Relaxed structures from a DFT study of Ga on Ti's site in SrTiO3 (Pm-3m)

They can include metastable forms and reference structures, such as a clean host or a free molecule. Learned potentials proposed many of the starting structures, and made any amorphous part.

A periodic cell (GaO78Sr26Ti25, charge +1), relaxed in r2SCAN:
130
Lattice="11.72 3.9067 0 0 11.72 -3.9067 3.9067 0 11.72" pbc="T T T"
Sr 11.619 15.474 -3.855
O 1.939 11.761 -2.088
O 1.937 7.831 -1.972
O 5.88 7.818 -1.954
Ti 1.924 9.801 -1.975
Ti 5.843 9.763 -1.954
O 7.806 9.783 -2.022
Ti 9.735 9.766 -1.972
O 5.833 11.723 -1.976
O 11.709 13.663 -2.038
O 3.897 9.761 -1.903
O 11.714 9.753 -1.929
O 9.763 11.717 -1.939
Ti 9.709 13.655 -1.938
O 7.799 13.661 -1.823
Sr 7.802 3.905 0.027
Sr 3.939 3.994 0
O 1.982 5.899 -0.027
O 5.828 5.858 -0.017
O 9.79 5.872 -0.001
Sr 3.881 7.826 -0.007
Sr 7.79 7.83 0.02
Sr 11.634 7.97 0.038
O 1.863 9.821 -0.016
O 5.912 9.779 -0.015
O 9.704 9.778 -0.005
Sr 3.889 11.694 -0.009
Sr 7.793 11.706 -0.024
Sr 11.714 11.742 -0.015
O 9.881 13.687 0
O 3.859 1.963 1.675
O 1.924 3.87 1.792
Ti 5.784 1.953 1.884
O 5.849 3.905 1.942
O 9.744 3.901 1.934
Ti 1.962 5.82 1.928
Ti 5.891 5.869 1.943
O 7.806 5.871 1.917
Ti 9.833 5.862 1.942
O 1.95 7.815 1.946
O 5.843 7.819 1.927
O 3.896 9.78 1.865
Ti 5.844 9.769 1.943
Ti 9.757 9.778 1.948
O 11.707 9.793 1.905
O 5.861 11.729 1.938
Ti 9.739 13.679 1.94
O 3.893 5.854 1.975
O 11.722 5.853 2.043
O 9.763 7.821 1.957
Ti 1.935 9.756 1.952
O 7.802 9.763 2.001
O 9.745 11.732 1.955
Ga 1.949 1.957 2.103
O 11.704 13.672 2.065
Sr 7.835 11.66 3.843
O 5.677 1.948 3.864
Sr 3.911 3.942 3.893
Sr 7.814 3.932 3.869
Sr 11.704 3.901 3.913
O 5.888 5.867 3.89
O 9.737 5.851 3.912
Sr 3.908 7.803 3.883
Sr 7.819 7.804 3.891
Sr 11.717 7.82 3.906
O 13.625 9.696 3.881
O 5.78 9.761 3.886
O 9.808 9.779 3.898
Sr 3.903 11.687 3.878
Sr 11.735 11.694 3.876
O 9.565 13.676 3.914
O 13.765 13.683 3.898
O 2.084 1.977 3.974
O 7.803 1.97 5.676
O 11.704 13.668 5.702
Ti 5.849 1.963 5.757
O 5.861 3.914 5.831
O 3.899 5.853 5.806
Ti 5.859 5.883 5.839
Ti 9.779 5.875 5.842
O 5.839 7.817 5.829
O 9.795 7.814 5.837
O 7.813 9.727 5.787
Ti 5.868 9.782 5.845
Ti 9.766 9.77 5.846
Ti 13.67 9.763 5.847
O 5.937 11.728 5.802
O 13.671 11.717 5.814
Ti 9.817 13.677 5.84
Ti 13.683 13.668 5.841
O 9.771 3.913 5.869
O 13.67 3.913 5.889
O 7.817 5.878 5.891
O 11.75 5.861 5.879
Ti 13.704 5.858 5.877
O 13.667 7.818 5.919
O 3.897 9.785 5.921
O 11.716 9.779 5.892
O 9.739 11.725 5.851
O 3.935 1.961 5.978
Sr 7.834 3.983 7.735
O 6.028 1.97 7.77
Sr 11.711 3.909 7.787
Sr 3.899 3.951 7.785
O 5.814 5.875 7.795
O 9.791 5.875 7.809
Sr 3.9 7.815 7.808
Sr 7.791 7.827 7.795
Sr 11.697 7.831 7.796
O 5.915 9.753 7.783
O 9.707 9.756 7.8
O 13.715 9.797 7.805
Sr 7.842 11.639 7.814
Sr 11.717 11.711 7.806
O 13.556 13.64 7.801
O 9.955 13.679 7.799
O 13.775 5.851 7.888
Ti 6.048 1.968 9.595
O 5.94 3.912 9.728
O 9.747 3.909 9.748
O 7.813 5.905 9.716
Ti 9.703 5.873 9.746
O 3.981 1.954 9.815
O 13.652 3.903 9.793
Ti 5.829 5.877 9.752
O 11.712 5.854 9.777
Ti 13.545 5.86 9.793
O 13.654 7.816 9.77
O 7.806 1.955 10.079
O 4.765 1.949 11.092

A periodic cell (GaO36Sr12Ti11, charge -1), relaxed in r2SCAN with forces of up to 0.14 eV/Å left:
60
Lattice="3.9067 7.8133 3.9067 3.9067 3.9067 -7.8133 -3.9067 7.8133 -3.9067" pbc="T T T"
O 1.951 11.704 -9.763
O 2.128 5.877 -7.83
Sr 0.014 7.816 -7.81
O 1.781 9.744 -7.825
O -1.782 9.792 -7.824
Sr 0.027 11.723 -7.811
O 2.126 13.687 -7.798
O 3.897 9.778 -6.048
O 3.897 17.575 -6.042
O 1.946 7.814 -5.854
O 1.937 11.713 -5.88
O 5.861 11.719 -5.853
Ti 1.968 13.672 -5.89
Ti 2.002 5.864 -5.837
Ti -1.938 9.769 -5.813
Ti 1.978 9.766 -5.848
O 1.948 15.628 -5.842
O 3.892 5.855 -5.691
O -0.003 9.764 -5.7
O 3.907 13.667 -5.69
Sr 0.005 3.902 -3.895
O 1.772 5.843 -3.919
O -1.784 5.871 -3.926
Sr -3.888 7.815 -3.893
Sr 0.002 7.819 -3.889
Sr 3.931 7.809 -3.903
O -2.126 9.753 -3.926
O 2.136 9.775 -3.925
O 5.686 9.755 -3.912
Sr 0.007 11.719 -3.89
Sr 3.923 11.721 -3.9
O 1.783 13.652 -3.915
O 3.901 5.859 -2.127
O 0.018 9.769 -2.135
O 3.904 13.682 -2.137
O 1.96 3.908 -1.954
O 1.954 7.806 -1.992
O 1.967 11.718 -1.954
O 5.844 11.722 -1.984
Ti 1.984 13.675 -1.963
O 1.95 15.628 -1.994
Ti -1.947 5.89 -1.946
Ti 1.964 5.861 -1.938
Ga -1.946 9.766 -1.95
Ti 1.922 9.765 -1.942
Ti 5.858 9.769 -1.927
O 0.001 5.847 -1.788
O 3.904 9.756 -1.79
O -0.001 13.674 -1.79
Sr 0.016 3.904 0.017
O 2.121 5.88 -0.015
Sr 0.004 7.822 0
Sr 3.916 7.813 0.012
O 1.785 9.747 -0.015
Sr 0.007 11.71 -0.004
O 3.906 9.771 1.772
O 1.948 3.921 1.93
O 1.943 11.715 1.917
Ti 1.974 5.827 1.972
Ti 1.972 9.764 1.967

A periodic cell (GaO36Sr12Ti11, charge +1), relaxed in HSE06 with forces of up to 0.14 eV/Å left:
60
Lattice="3.9067 7.8133 3.9067 3.9067 3.9067 -7.8133 -3.9067 7.8133 -3.9067" pbc="T T T"
O 1.96 7.82 -9.758
Ti 1.923 9.794 -9.786
Ga 1.971 13.684 -9.574
Sr 0.041 11.771 -7.869
O 2.024 5.89 -7.804
Sr 3.817 7.954 -7.774
O -1.763 9.816 -7.824
O 1.841 9.816 -7.789
Sr 3.836 19.378 -7.784
O 2.094 13.699 -7.72
Ti -1.754 9.769 -6.018
O 3.938 17.574 -5.959
Ti 2.038 5.853 -5.886
O -1.871 7.818 -5.904
O 3.906 9.786 -5.94
O 1.952 7.834 -5.846
Ti 2.022 9.797 -5.83
O 1.934 11.72 -5.829
O 5.881 11.703 -5.802
Ti 1.899 13.684 -5.833
Ti 5.737 13.651 -5.835
O 2.002 15.625 -5.766
O 3.916 5.869 -5.748
O 3.932 13.653 -5.749
O -0.001 9.761 -5.561
O 1.895 5.846 -3.895
O -1.861 5.859 -3.905
Sr 0.071 7.731 -3.883
Sr 3.887 7.812 -3.895
O 5.795 9.663 -3.911
O 2.127 9.78 -3.877
Sr 3.918 11.709 -3.871
Sr 0.072 11.783 -3.862
O 1.904 13.634 -3.881
Sr 3.96 15.592 -3.929
O -1.943 7.866 -2.061
O 0.015 9.774 -2.098
Ti 1.938 5.83 -1.965
O 3.933 5.907 -2
O 1.962 7.821 -1.961
Ti 5.823 9.732 -2.004
Ti 1.915 9.761 -1.971
O 5.886 11.702 -1.991
O 3.927 13.648 -2.004
Ti 2.029 13.694 -1.952
O 0.09 1.965 -1.944
O 2.061 3.917 -1.943
O 0.019 5.857 -1.862
O 1.981 11.704 -1.908
O 0.007 13.656 -1.88
O 3.958 9.746 -1.837
O 0.823 1.952 -0.689
O 2.034 5.908 0.003
Sr 0.018 7.801 -0.005
Sr 3.881 7.783 -0.013
Sr 0.038 11.731 -0.002
Sr 3.895 11.753 -0.039
O 1.965 9.739 0.057
O 1.954 3.863 1.792
Ti 2.001 5.811 1.911

A periodic cell (GaO36Sr12Ti11, charge +1), relaxed in DD-RSH-CAM with forces of up to 0.21 eV/Å left:
60
Lattice="3.9067 7.8133 3.9067 3.9067 3.9067 -7.8133 -3.9067 7.8133 -3.9067" pbc="T T T"
O 1.959 7.817 -9.756
Ti 1.926 9.788 -9.788
Ga 1.972 13.684 -9.553
Sr 0.038 11.772 -7.875
O 2.013 5.884 -7.805
Sr 0.058 7.78 -7.838
Sr 3.82 7.948 -7.766
O -1.778 9.807 -7.836
O 1.861 9.816 -7.79
Sr 3.839 19.386 -7.776
O 2.075 13.691 -7.699
Ti -1.759 9.77 -6.042
O 3.942 17.575 -5.952
Ti 2.035 5.856 -5.883
O -1.867 7.821 -5.91
O 3.906 9.783 -5.922
O 3.909 5.866 -5.757
O 1.951 7.832 -5.85
Ti 2.02 9.794 -5.828
O 1.94 11.714 -5.819
O 5.876 11.714 -5.811
Ti 1.902 13.68 -5.825
O 3.931 13.658 -5.754
Ti 5.734 13.656 -5.834
O 1.993 15.625 -5.78
O -0.006 9.761 -5.596
O -1.868 5.864 -3.909
O 1.907 5.856 -3.892
Sr 0.082 7.737 -3.875
Sr 3.882 7.81 -3.904
O 5.81 9.675 -3.908
O 2.104 9.777 -3.874
Sr 3.916 11.707 -3.872
Sr 0.074 11.778 -3.855
O 1.914 13.636 -3.878
O 0.027 9.776 -2.07
O 0.089 1.961 -1.965
O 2.059 3.912 -1.958
Ti 1.939 5.824 -1.963
O 3.933 5.905 -1.976
O 1.97 7.817 -1.95
O -1.938 7.854 -2.043
Ti 5.833 9.735 -2.001
Ti 1.923 9.759 -1.965
O 5.881 11.709 -1.993
O 3.922 13.646 -1.991
Ti 2.025 13.699 -1.954
O 0.02 5.854 -1.877
O 3.962 9.749 -1.858
O 1.983 11.705 -1.913
O 0.004 13.663 -1.891
O 0.822 1.952 -0.724
O 2.021 5.897 0.008
Sr 0.016 7.799 -0.011
Sr 3.876 7.778 -0.017
Sr 0.042 11.731 -0.004
Sr 3.895 11.757 -0.04
O 1.97 9.74 0.06
O 1.962 3.876 1.822
Ti 1.999 5.821 1.916

A periodic cell (GaO36Sr12Ti11, charge +1), relaxed in r2SCAN with forces of up to 0.18 eV/Å left:
60
Lattice="3.9067 7.8133 3.9067 3.9067 3.9067 -7.8133 -3.9067 7.8133 -3.9067" pbc="T T T"
Ti 1.925 9.793 -9.784
O 1.964 7.819 -9.75
Ga 1.968 13.683 -9.605
Sr 0.035 11.775 -7.866
O 2.019 5.883 -7.807
Sr 3.82 7.966 -7.773
O -1.781 9.813 -7.822
O 1.835 9.828 -7.79
Sr 3.839 19.367 -7.782
O 2.087 13.699 -7.739
Ti -1.759 9.771 -6.002
O 3.925 17.564 -5.95
Ti 2.033 5.855 -5.883
O -1.871 7.826 -5.882
O 1.947 7.833 -5.853
O 3.915 9.792 -5.942
O 3.923 5.872 -5.754
Ti 2.016 9.794 -5.828
O 1.936 11.722 -5.829
O 5.881 11.706 -5.801
Ti 1.909 13.68 -5.842
O 3.922 13.655 -5.763
Ti 5.754 13.655 -5.832
O 1.997 15.623 -5.77
O 0.01 9.762 -5.544
O -1.863 5.846 -3.906
O 1.899 5.842 -3.897
Sr 0.066 7.734 -3.88
Sr 3.896 7.808 -3.902
O 5.797 9.655 -3.917
O 2.137 9.778 -3.879
Sr 3.92 11.708 -3.879
Sr 0.069 11.785 -3.865
O 1.913 13.643 -3.884
Sr 3.952 15.593 -3.928
O -1.95 7.863 -2.081
O 0.008 9.773 -2.105
Ti 1.94 5.839 -1.962
O 3.925 5.908 -1.999
O 1.964 7.818 -1.96
Ti 5.828 9.735 -1.996
Ti 1.925 9.76 -1.968
O 5.88 11.703 -1.992
O 3.934 13.644 -2.001
Ti 2.024 13.686 -1.951
O 0.082 1.96 -1.934
O 2.051 3.909 -1.926
O 0.01 5.863 -1.863
O 1.981 11.705 -1.913
O 0.016 13.657 -1.885
O 3.946 9.748 -1.843
O 0.824 1.952 -0.647
O 2.035 5.919 -0.001
Sr 0.017 7.811 -0.005
Sr 3.892 7.784 -0.008
Sr 0.036 11.72 -0.005
Sr 3.902 11.746 -0.03
O 1.987 9.739 0.054
O 1.956 3.864 1.777
Ti 1.998 5.816 1.914
